Formula, Space group, System, experiment, Method, Volume [Å³/atom]
Nb2Zn, I4/mcm, -, -, PET-OMat-S (machine-learned potential), 17.1
Ga4Al2As5Sb, "P3m1, trigonal", -, -, DFT (r2SCAN), 23.9
Zr2CN4, "P-3m1, trigonal", -, -, PET-OMAD-S (machine-learned potential), 12.3
InBi, "F-43m, cubic", -, InBi (P4/nmm): volume 29.88 Å³/atom (diffraction), DFT (LDA), 36.4
Cd3SnS3Se, "R3m, rhombohedral", -, -, DFT (PBEsol), 21.3
TiNi3, "Fmmm, orthorhombic", -, TiNi3 (P63/mmc): volume 11.67 Å³/atom (diffraction), DFT (PBEsol), 11.3
TaMn4Os, F-43m, -, -, MS0, 11.9
Al2PAs, P21/m, -, -, GAM, 22.8
RbNa2P, "Pmmn, orthorhombic", -, -, PET-OMAD-S (machine-learned potential), 29.4
Y2Te3, "R-3c, rhombohedral", -, -, DFT (r2SCAN), 35.9
ScPtZn2, "Fm-3m, cubic", -, -, DFT (PBEsol), 15.0
MgHfZn, "I4mm, tetragonal", -, -, OFR2, 18.4
WMo3S4Se2Te2, P3m1, -, -, rVV10, 21.0
SrMo2SiGeC, P4mm, -, -, BEEF-vdW, 17.1
Fr2TlInBr6, Fm-3m, -, -, PET-MAD-S 1.6+D3(BJ) (machine-learned potential), 38.4
α-AuO2F6, -, at 1 GPa, AuO2F6 (P-1) at ambient pressure: volume 13.06 Å³/atom (diffraction), r²SCAN+D3(BJ), 12.5
In3Ga2P3As2, "Imm2, orthorhombic", -, -, r²SCANh, 24.3
SrLaPt2As2, P-3m1, -, -, DFT (PBEsol), 22.5
Ti4AuZnC2, "P-6m2, hexagonal", -, -, hybrid DFT (HSE06), 13.7
Zr3Rh, "Pm-3n, cubic", -, -, HSE03+SOC, 19.8
AlN, -, -0.5% uniaxial strain along [0001], unstrained AlN (P63mc): volume 10.43 Å³/atom (diffraction), SCAN+rVV10, 10.3
cubic CaSiO3 perovskite, "Pm-3m, cubic", -, CaSiO3 (P-1): volume 13.26 Å³/atom (diffraction), rigid-ion Morse (force field), 9.7
Sn5GeSi3C3, "Cm, monoclinic", +2% biaxial strain in the (010) plane, -, DFT (r2SCAN), 21.2
SrPtGa3, "I4mm, tetragonal", -, -, vdW-DF2, 23.4